Computed values

Mn-Os-Al compound MnOs6Al5 (Cmmm), with the lattice vectors of MnFe6Al5 / SCAN+rVV10 / net magnetic moment μ 0.18 μB/atom
Rh-Ni compound Rh3Ni7 (C2/m), -2% (100) biaxial strain / GGA-PBEsol / d_max from Rh to its first coordination shell 2.610 angstrom / out-of-plane strain ε_⊥ for the (100) orientation 1.666 %
strontium iridium germanide SrIrGe3 (I4mm), +1.5% uniaxial strain parallel to [110] / r2SCAN meta-GGA / calculated bandgap 0.00 eV
zircon O4ScV / HSE06 hybrid DFT / calculated direct band gap 4.232 eV [measured: optical gap = 3.49 eV (77 K, lowest band of the luminescence excitation spectrum)]
barium gold phosphide Ba2AuP (R3m) / r2SCAN meta-GGA / volume 36.9 Å3/atom
Sc5Ge3 (P63/mcm), +2.4% uniaxial strain along [1-100] / r2SCAN meta-GGA / unit cell dimension a 8.069 angstrom / c-axis lattice parameter 5.877 angstrom / ρ 4.501 g/cm³ / average nearest-neighbour interatomic distance 2.761 angstrom / minimum distance from Ge to its nearest neighbors 2.722 angstrom / d_max from Ge to its first coordination shell 3.424 angstrom [measured: unstrained Sc5Ge3 (hexagonal, P63/mcm): a = 7.94, c = 5.88 Å]
Ti-Ta-Hf compound Ti2Ta3Hf3 (Immm) / GGA-PBEsol / ΔE_f 0.16 eV/atom
Rh-Li compound RhLi7 (Fm-3m), sheared by +3.38% between the [001] and [110] axes / PET-MAD-S 1.6 (machine-learned potential) / total energy per atom referenced to zero strain 0.869 meV per atom / shearing stress (τ) 0.615 GPa
Ti-Mo compound Ti3Mo5 (P4/mmm) / r2SCAN meta-GGA / volume 15.7 Å3/atom
tantalum niobium vanadium oxide TaNb2VO10 (Cm), under 8 GPa / GGA-PBEsol / CBM effective mass 0.63 m₀
CaTiN2 (P3m1) / PET-OMat-S (machine-learned potential) / volume 12.9 Å3/atom [measured: CaTiN2 (Pmmn): volume = 13.41 Å³/atom (293 K, diffraction)]
TaNi (Pmma) / GGA-PBEsol / incompressibility 226 GPa
KRhF6 (R-3) / r2SCAN meta-GGA / volume 14.1 Å3/atom
C6H4F4Br2Bi2 (P-1) / r2SCAN+D3(BJ) / CBM effective mass 1.51 m₀
titanium platinum selenide Ti2PtSe6 (C2/m), under 3 GPa / vdW-DF-C09 / volume 20.6 Å3/atom
D0a Ni3Ta, -1.5% biaxial strain in (001), no Poisson relaxation / OFR2 / average DOS within approximately ±0.2 eV of the Fermi level 0.595 states/eV per atom
GaSbSe (Cm) / DD-RSH-CAM / calculated direct band gap 2.197 eV
AsCo2O6 (P-31m) / PET-OMat-S (machine-learned potential) / VRH shear modulus G 112.7 GPa / E_VRH 286.1 GPa / c11 359.7 GPa / c12 133.0 GPa / c13 141.5 GPa / c33 310.5 GPa
S4Se4SiSn3 (P2/m), with the lattice vectors of Sn3GeS4Se4 / r2SCAN+rVV10 / calculated direct band gap 1.258 eV
Cd3Pb2S4Se (R3m) / HSE06 hybrid DFT / calculated direct band gap 1.740 eV
cobalt germanide Co2Ge (Pnma), ferromagnetic configuration / HSE12s / net magnetic moment μ 1.02 μB/atom
Ni-Pd-Au-Zn compound NiPdAuZn3 (I4/mmm), -1.5% (110) biaxial strain / r2SCAN meta-GGA / out-of-plane strain ε_⊥ for the (110) orientation 2.257 %
Ru-Pb compound RuPb2 (P4/mmm) / WC (remark: doubtful: it includes the strain energy of another functional's geometry) / ΔE_f 0.36 eV/atom
barium strontium calcium sulfide BaSr2CaS4 (Cmmm), -3% (001) biaxial strain / PBE0 (remark: doubtful: the step to a band edge, which was taken from another method's bands, may not hold here) / calculated bandgap 3.81 eV
C6H12N2Te4 (P-1) / r2SCAN+D3(BJ) / volume 13.2 Å3/atom
Cu4GeS8SiZn2 (C2), +2% uniaxial strain parallel to [010] / HSE06 hybrid DFT / calculated direct band gap 2.338 eV
anatase O2Ti (I4_1/amd), +2% biaxial strain in (001), no Poisson relaxation / r2SCAN meta-GGA / total energy per atom referenced to zero strain 12.91 meV per atom / avg. in-plane stress (+ = tension) 9.132 GPa
O2TeU2 (I4/mmm) / GGA-PBEsol / volume 18.3 Å3/atom
La-Au-Li compound LaAu2Li2 (I4/mmm), +1.6% (001) biaxial strain / AM05 / average DOS within approximately ±0.2 eV of the Fermi level 0.465 states/eV per atom / total energy per atom referenced to zero strain 3.072 meV per atom / avg. in-plane stress (+ = tension) 1.528 GPa
Y-Ag-Cu-Pb compound YAgCuPb (F-43m) / DFT-LDA / volume 19.3 Å3/atom
Ta (Pm-3n) / HSEsol / average DOS within approximately ±0.2 eV of the Fermi level 0.352 states/eV per atom
barium magnesium antimonide Ba2Mg2Sb3 (C2/m), -0.5% uniaxial strain parallel to [001] / PET-OMat-S (machine-learned potential) / total energy per atom referenced to zero strain 0.162 meV per atom / σ (uniaxial, tension positive) -0.285 GPa